First-principles data

1. ordered Nb3Al0.5Ga0.5 [Pm-3]: PW91 density of states N(E) averaged over approximately EF ± 0.4 eV 1.262 states/eV per atom
2. ordered Hf0.5Ti0.5O2 [Pc]: MACE-MPA-0+D3(BJ) (machine-learned potential) E_f -3.50 eV/atom [experimental value: HfTiO4 (orthorhombic alpha-PbO2 type, disordered, Pbcn): formation enthalpy = -2034 kJ/mol (powder, 298 K, oxide-melt solution calorimetry with tabulated oxide enthalpies)]